Ta2V3Ni (space group R-3m) was studied in r2SCAN, where its atomic volume equals 14 Å³/atom.
Within r2SCAN, orthorhombic uranium vanadium carbide (UVC₂) (space group Pnma) is found to have an atomic volume of 12 Å³/atom.
monoclinic Mg-Rh-Ir compound Mg₂RhIr (space group Cm) was studied in r2SCAN, where its atomic volume equals 15 Å³/atom.
Within r2SCAN+U, trigonal sodium vanadium oxide (Na₂V₃O₇) (space group P3̄) is found to have an atomic volume of 14 Å³/atom. In experiments on Na2V3O7 (P31c), the volume is 13.60 Å³/atom (diffraction).
Within r2SCAN, Ca3Pt3Ga8 (space group Immm) is found to have an atomic volume of 19 Å³/atom.
orthorhombic Ta-W compound Ta₃W (space group Cmcm) was studied in r2SCAN, where its atomic volume equals 17 Å³/atom.
triclinic Pd₂OF₂ (space group P1) was studied in r2SCAN, where its atomic volume equals 14 Å³/atom.
Within r2SCAN+U, monoclinic sodium chromium molybdenum oxide (Na₂CrMoO₄) (space group P2/m) is found to have an atomic volume of 11 Å³/atom.
Within r2SCAN, tetragonal Zr-Ag-In compound Zr₂AgIn (space group P4/mmm) is found to have an atomic volume of 21 Å³/atom.
Within r2SCAN, monoclinic V-Pd-Cu compound VPd₈Cu₂ (space group C2/m) is found to have an atomic volume of 14 Å³/atom.
TaV3Mo4 (space group Pmmm) was studied in r2SCAN, where its atomic volume equals 15 Å³/atom.
Fr2CdBr2Cl2 (space group I4/mmm) was studied in r2SCAN+rVV10, where its atomic volume equals 36 Å³/atom.
Within r2SCAN, tetragonal Mg-Ag-Au compound Mg₂AgAu₅ (space group I4/mmm) is found to have an atomic volume of 17 Å³/atom.
Within r2SCAN+rVV10, KRh2Se4 (space group P2/m) is found to have an atomic volume of 25 Å³/atom.
Within r2SCAN+rVV10, Fr2LiBiI6 (space group Fm-3m) is found to have an atomic volume of 43 Å³/atom.
triclinic Ag₂RbAsCl₈ (space group P1̄) was studied in r2SCAN+rVV10, where its atomic volume equals 25 Å³/atom.
cubic sodium indium bromide (Na₆InBr₈) (space group Fm3̄m) was studied in r2SCAN+rVV10, where its atomic volume equals 27 Å³/atom.
Within r2SCAN+U+rVV10, monoclinic potassium cobalt aluminum chloride (KCoAlCl₆) (space group C2) is found to have an atomic volume of 25 Å³/atom.
trigonal barium chromium plutonium oxide (Ba₃CrPu₂O₉) (space group P3m1) was studied in r2SCAN+U, where its atomic volume equals 15 Å³/atom.
Within r2SCAN, orthorhombic gadolinium chromium boride (GdCrB₄) (space group Pbam) is found to have an atomic volume of 10 Å³/atom.
monoclinic TlGeCl₂F (space group P2₁/m) was studied in r2SCAN+rVV10, where its atomic volume equals 28 Å³/atom.
Within r2SCAN, cubic Nb-Pt-Ga compound NbPtGa (space group F4̄3m) is found to have an atomic volume of 18 Å³/atom.
Within r2SCAN, monoclinic barium gold sulfide (Ba₄Au₃S) (space group Pm) is found to have an atomic volume of 34 Å³/atom.
Within r2SCAN, monoclinic Sc-Zr-Pd compound ScZrPd₃ (space group C2/m) is found to have an atomic volume of 17 Å³/atom.
Within r2SCAN, monoclinic Ce-Ru-In compound Ce₃Ru₂In₃ (space group C2/m) is found to have an atomic volume of 25 Å³/atom.
Within r2SCAN+U, monoclinic thallium neptunium tin iodide (TlNpSn₂I₈) (space group P2/m) is found to have an atomic volume of 45 Å³/atom.
Within r2SCAN, Ba3Au3Zn2 (space group Cmcm) is found to have an atomic volume of 30 Å³/atom.
rhombohedral lanthanum yttrium titanium oxide (La₃YTi₄O₁₄) (space group R3̄m) was studied in r2SCAN, where its atomic volume equals 13 Å³/atom.
Pt9Al2Sn (space group P4/mmm) was studied in r2SCAN, where its atomic volume equals 15 Å³/atom.
Within r2SCAN, tetragonal thulium manganese silicide (Tm₂Mn₃Si₅) (space group P4/mnc) is found to have an atomic volume of 15 Å³/atom.
NbP4S10Cl5 (space group P-1) was studied in r2SCAN+rVV10, where its atomic volume equals 25 Å³/atom.
Within r2SCAN+U, monoclinic potassium neptunium oxide (KNp₄O₁₂) (space group C2/m) is found to have an atomic volume of 17 Å³/atom.